We ran HSE06 on tetragonal Cu2CdSiS4 [I-42m] and found that its volume is 19 Å³ per atom. Experimentally, Cu2CdSiS4 (Pmn21) has a volume of 19.24 Å³/atom (diffraction). When a (10-11)-oriented surface of rhombohedral Ni2AuSn4 [R-3m] (3.6 Å thick layer) is calculated with SG4, the computed band gap is 0.0 eV.